Computed values

## tetragonal barium molybdate(VI)
PET-OMAD, harmonic, on a structure that the potential relaxed and DFT didn't results
remark: without LO-TO splitting
ω_max(Γ): 877 1/cm
measured: highest zone-centre phonon = 892 cm⁻¹ (spontaneous Raman)

## Ba3 Se9 Ta2 (P2₁/c, no. 14)
GGA-PBEsol results
lattice parameter along the a axis: 7.252 angstrom
cell length b: 12.325 angstrom
unit-cell parameter c: 17.451 angstrom
∠(a, c): 97.35 deg
measured: a = 7.358, b = 12.374, c = 17.593 Å (monoclinic Ba3TM2Se9 type, 273 K, single-crystal XRD, on the paper's own axes)

## Cs2 O12 Te1 W3 (P6₃, no. 173)
GGA-PBE results
bulk modulus: 45 GPa

## iron trigallide (FeGa₃) (P4₂/mnm, no. 136)
BLYP results
atomic volume: 17.1 Å^3/atom
measured: volume = 16.07 Å³/atom (diffraction)